Simulation summary

At the DFT-LDA level, In2Ba3P4 (space group #12) (remark: doubtful: it includes the strain energy of another functional's geometry) shows a formation energy per atom of -0.8 eV atom⁻¹.
According to BEEF-vdW, AlCaSi (space group #109) has a near-Fermi-level density of states (DOS, window half-width ≈ 0.2 eV) of 0.346 states/eV per atom.
According to r2SCAN+D3(BJ), ScLuS2Br2 (space group #25) has a length of lattice vector a of 3.841 Å, a lattice parameter b of 5.177 Å, a length of lattice vector c of 8.009 Å, a density ρ of 4.629 g/cc, an average distance from each atom to its closest neighbor of 2.632 Å and an average interlayer distance d of 8.009 Å.
According to r2SCAN+D3(BJ)-ATM, a Pt substitutional on Si (Pt_Si) in tetragonal YSi2 (1/20 substitution) has a substitution energy of -3.4 eV.
According to GGA-PBEsol, RbAu2AsS4 (space group I222) has a min. optical phonon freq. at Γ (imag. as negative) of 20.59 1/cm.
At the r²SCAN level, Zn2Cu2PdTi2 (space group #166) shows a total magnetic moment per atom of 0.2 Bohr magnetons per atom.
At the DFT-LDA level, B2Al8P2SbAs7 (space group Pm) shows a theoretical E_g of 0.0 eV.
According to rVV10, a nanosheet of GeBiGaTe4 (space group #12) (layer number N = 1) has a formation energy per atom of -0.1 eV atom⁻¹.
According to rev-vdW-DF2, Ga6TeSe2S3 (space group P3m1) has a formation energy per atom of -0.6 eV atom⁻¹.
At the r²SCAN level, Ti2W10Al3Cu (space group Fmm2) shows a density ρ of 14.12 g/cc, an average distance from each atom to its closest neighbor of 2.545 Å, a length of lattice vector a of 9.977 Å, a lattice parameter b of 9.987 Å, a length of lattice vector c of 9.816 Å and an average bond length from Al to its 12 closest atoms of 2.780 Å.
According to r2SCAN+D4, a neutral vacancy on the Ca sublattice (V_Ca) in Ga3ZnAg4Ca2 (space group #115) (periodic cell with 30 atoms) has a near-Fermi-level density of states (DOS, window half-width ≈ 0.4 eV) of 0.437 states/eV per atom.
According to GGA-PBEsol, CrGa2ScO6 (space group #146) has a total magnetic moment per atom of 0.3 Bohr magnetons per atom.
At the MS1 level, Ge3C2 (space group Imm2) shows a near-Fermi-level density of states (DOS, window half-width ≈ 0.4 eV) of 0.050 states/eV per atom.
At the GGA-PBEsol level, a CrW(001) slab (space group #129) (film thickness 6.0 Å) shows a near-Fermi-level density of states (DOS, window half-width ≈ 0.2 eV) of 1.321 states/eV per atom.
At the vdW-DF-cx level, CuPdLa2 (space group #38) (remark: doubtful: it includes the strain energy of another functional's geometry) shows a formation energy per atom of -0.4 eV atom⁻¹.
According to GGA-PBEsol, a Bi substitutional on Sn (Bi_Sn) in SnIn2ZnO6 (space group #146) (1/7 substitution) (remark: doubtful: the moment doesn't fit the electron count, so bands are partly filled on this k-mesh) has a net spin magnetization integrated over the cell of 0.750 μ_B and a largest on-site spin moment of 0.110 μ_B.
According to HSE, a (10-10) film of Ta2Co3Sn (about 13 Å thick (on the ordered crystal's own axes)) has a near-Fermi-level density of states (DOS, window half-width ≈ 0.2 eV) of 0.647 states/eV per atom.
According to HSE03, a neutral native Lu interstitial (Lu_i) in SnPdLu (space group #157) (periodic cell with 27 atoms) has a near-Fermi-level density of states (DOS, window half-width ≈ 0.4 eV) of 0.326 states/eV per atom.
According to r²SCAN, a Cu2Au3(110) slab (space group #139) (film thickness 8.0 Å) has a near-Fermi-level density of states (DOS, window half-width ≈ 0.2 eV) of 0.282 states/eV per atom.
At the PBEsol+D3(BJ) level, a neutral vacancy on the Bi sublattice (V_Bi) (site 2 of 3) in Bi3SbSTe5 (space group #8) (vs. pure elements, 30 atoms/cell) (remark: doubtful: it includes the strain energy of another functional's geometry) shows an E_form of 3.3 eV.
According to r²SCAN, GaAlIn4As2Sb4 (space group #21) has a formation energy per atom of 0.0 eV atom⁻¹.
Experiment gives bulk Al2Ru (Fddd) a band gap of 0.3 eV (polycrystal, 95% dense, Arrhenius fit of resistivity above 500 K). At the HSE level, a C54 Al2Ru(100) slab (film thickness 3.5 Å) shows a theoretical E_g of 0.0 eV.
At the GGA-PBEsol level, TaKCsBr4I2 (space group #119) (remark: doubtful: the cell and its end members may not have kept one structure) shows a ΔH_mix relative to Cs2TaBr4I2 (I4/mmm) and K2TaBr4I2 (I4/mmm) of 3.030 meV per atom.
At the r²SCAN level, a SnCo3Nb2(10-10) slab (space group #194) (film thickness 8.6 Å) shows an average distance from each atom to its closest neighbor of 2.375 Å, a distance between the top and bottom atomic planes of the slab of 7.355 Å and a shortest interatomic distance d_min of 2.093 Å.